Computed values

Calculations on the (100) facet of SrInP (strontium indium phosphide) (P4/nmm, #129) (4.3 Å film) with TM yield a calculated Eg^dir of 0.306 eV.
Calculations on the (101) facet of BaGaSbF (P4/nmm, #129) (8.3 Å film) with HSE06 hybrid DFT yield a calculated Eg^dir of 1.133 eV.
Calculations on Pb2CdSn2S5 (lead cadmium tin sulfide) (R-3m, #166) with HSE03 yield a calculated Eg^dir of 0.552 eV.
With r2SCAN meta-GGA, we obtain for the (10-11) facet of A-lanthanum(III) oxide (11.8 Å film) a calculated Eg^dir of 1.538 eV. In experiments on La2O3 (C-form, Ia-3), the optical gap is 5.6 eV (film, onset of strong absorption, UV absorption edge).
Calculations on an ultrathin sheet of CaPS3 (R-3, #148) (3 layers) with HISS yield a calculated Eg^dir of 4.434 eV and an orientationally averaged effective hole mass (harmonic average) of 2.357 m₀.
Calculations on MgBi2Te4 (magnesium bismuth telluride) (R-3m, #166) with HSE06+D3 yield a calculated Eg^dir of 1.183 eV and an orientationally averaged effective hole mass (harmonic average) of 0.390 m₀.
Calculations on the (100) surface of NaMg2AlS4 (I-42m) (9.0 Å film) with HISS yield a calculated Eg^dir of 3.503 eV.
With HSE06 hybrid DFT, we obtain for the (100) facet of SrZn2P2 (strontium zinc phosphide) (I4/mmm, #139) (11.7 Å film) a calculated Eg^dir of 0.688 eV. In the lab, bulk SrZn2P2 (P-3m1) shows a smallest direct gap of 1.89 eV (powder, diffuse reflectance).
With HISS, we obtain for the (110) surface of RbKNaSb (F-43m) (11.5 Å film) a calculated Eg^dir of 0.951 eV.
With r2SCAN+D3(BJ)-ATM, we obtain for the (11-20) surface of LaAuO (R-3m) (4.1 Å film) a calculated Eg^dir of 1.564 eV.
With r2SCAN+rVV10, we obtain for BiAsSe3 (R3m) a calculated Eg^dir of 0.562 eV.
Calculations on the (10-10) facet of SrThCl6 (strontium thorium chloride) (R-3, #148) (7.8 Å film) with HSE06 hybrid DFT yield a calculated Eg^dir of 5.791 eV.
With r2SCAN meta-GGA, we obtain for the (010) facet of rubidium metavanadate (RbVO3) (Pbcm, #57) (17.0 Å film) a calculated Eg^dir of 3.183 eV. Experiment gives bulk RbVO3 (Pbcm) a band gap of 3.1 eV (powder, 295 K, diffuse reflectance).
With HSE06 hybrid DFT, we obtain for the (010) surface of TaO2 (P21/c) (7.2 Å film) a calculated Eg^dir of 1.306 eV. Measurements on TaO2 (P42/mnm) find a band gap of 0.3 eV (film, spectroscopic ellipsometry).
With HISS, we obtain for BaSr3S4 (barium strontium sulfide) (P4/mmm, #123) a calculated Eg^dir of 3.693 eV and an orientationally averaged effective hole mass (harmonic average) of 0.556 m₀.
With HISS, we obtain for the (010) facet of AgCuSnTe3 (silver copper tin telluride) (P21/m, #11) (6.4 Å film) a calculated Eg^dir of 0.509 eV.
Calculations on the (11-20) surface of SrAuAs (P63/mmc) (8.9 Å film) with HISS yield a calculated Eg^dir of 1.108 eV.
Calculations on the (10-10) surface of Cd3S2Te (P63mc) (11.1 Å film) with HSE06 hybrid DFT yield a calculated Eg^dir of 1.523 eV.
Calculations on the (010) surface of Sr2AlGeP (P21/m) (12.7 Å film) with DFT-LDA yield a calculated Eg^dir of 0.319 eV.
Calculations on MgZnO2 (Pmc21) with DFT (PBEsol) yield a calculated Eg^dir of 2.020 eV. As measured, MgZnO2 (alloy, P63mc) has a band gap of 4.5 eV (film).
With DFT (PBEsol), we obtain for the (11-20) facet of YScCS (P63mc, #186) (3.5 Å film) a calculated Eg^dir of 1.269 eV.
With GW (G0W0@PBE), we obtain for the (010) facet of YInSe3 (yttrium indium selenide) (P21/m, #11) (8.3 Å film) a calculated Eg^dir of 3.268 eV.
With HSE06 hybrid DFT, we obtain for the (110) facet of Rb2KRhF6 (rubidium potassium rhodium fluoride) (Fm-3m, #225) (12.6 Å film) a calculated Eg^dir of 4.361 eV.
Calculations on the (100) facet of In2PAs (Pca21, #29) (7.3 Å film) with HSE06 hybrid DFT yield a calculated Eg^dir of 1.931 eV.
Calculations on Mg2Cd2HgTe5 (magnesium cadmium mercury telluride) (Imm2, #44) with HSE06 hybrid DFT yield a calculated Eg^dir of 1.790 eV.
Calculations on the (001) facet of Zr5Te4 (zirconium telluride) (I4/m, #87) (3.8 Å film) with HISS (remark: doubtful: the gap is so narrow that the bands may be crossed or inverted) yield a calculated Eg^dir of 0.118 eV.
With DFT (PBEsol), we obtain for the (010) facet of Cd4HgS3Se2 (Imm2, #44) (10.5 Å film) a calculated Eg^dir of 1.058 eV.
Calculations on the (001) facet of Bi2SSe2 (Pnma, #62) (5.8 Å film) with DFT (PBEsol) yield a calculated Eg^dir of 0.918 eV.
Calculations on Li2TeS3 (P21/c) with r2SCAN meta-GGA yield a calculated Eg^dir of 0.914 eV. In experiments on it, the optical gap is 1.95 eV (at an unstated temperature, from the optical absorption spectrum).
Calculations on the (010) surface of YSeO3F (P21/m) (7.0 Å film) with r2SCAN+D3(BJ)-ATM yield a calculated Eg^dir of 4.811 eV.
Calculations on the (11-20) facet of Zn5Se3Te2 (R3m, #160) (8.2 Å film) with HSEsol yield a calculated Eg^dir of 2.560 eV.
Calculations on the (001) facet of Na3Ca2BiO6 (sodium calcium bismuth oxide) (Fddd, #70) (10.0 Å film) with LAK yield a calculated Eg^dir of 2.171 eV.